Formula  Space group  Functional  Volume [Å³/atom]  experiment
fluorite-type CoSi2  Fm-3m  MS2  12.6  volume 12.87 Å³/atom (diffraction)
B2 RhAl  Pm-3m  LAK  13.5  -